Simulation summary

GaIn<sub>2</sub>N<sub>6</sub>Sc<sub>3</sub> [P3m1], +2.25% shear, axes [1-100] and [0001] by r2SCAN+D3(BJ) -> calculated direct band gap 1.611 eV
AsSbSnZn [Cc] by HSE06 -> volume per atom 28.5 Å³/atom
MgZrRu4 [F-43m], +3% biaxial strain in the (001) plane by r²SCAN -> volume per atom 16.2 Å³/atom
ordered Sn<sub>0.5</sub>Ge<sub>0.5</sub> [Pmna], uniaxially strained by +1% along [010] by HSE06 -> E(ε) − E(0) 0.785 meV/atom, σ (uniaxial, tension positive) 0.849 GPa
AsBiO<sub>6</sub>Sc<sub>2</sub> [R3m] by MACE-MPA-0 (machine-learned potential) -> wavenumber of the lowest-lying optical phonon at the Brillouin zone centre (negative if imaginary) 37.46 cm^-1
alpha-quartz SiO2 [P3221] by vdW-DF2 -> volume per atom 13.1 Å³/atom [expt.: volume = 12.55 Å³/atom (diffraction)]
Sr2AlO3H [I4mm], at 3 GPa by r2SCAN+rVV10 -> volume per atom 12.5 Å³/atom
VP2 [C2/m] by PBEsol -> D(E) averaged from about 0.2 eV below to about 0.2 eV above E<sub>F</sub> 0.171 states/eV per atom
Al<sub>2</sub>C<sub>2</sub>TaTi<sub>3</sub> [P3m1], lattice parameters set to Ti<sub>3</sub>TaIn<sub>2</sub>C<sub>2</sub> values by r²SCAN -> electrical resistivity at 300 K 29.4 μΩ cm
OSZn<sub>2</sub> [Cm] by GW (G0W0 from r2SCAN) -> calculated bandgap 2.36 eV [expt.: ZnO0.5S0.5 (alloy): band gap = 2.6 eV (film)]
BaSe<sub>3</sub> [Aea2] by r2SCAN+D3(BJ) -> conduction-band effective mass 0.63 m0
AgCdY<sub>2</sub> [P4/mmm] by r2SCAN+SOC -> D(E) averaged from about 0.2 eV below to about 0.2 eV above E<sub>F</sub> 0.745 states/eV per atom, mean magnitude of the group velocity on the Fermi surface 3.761 10⁵ m/s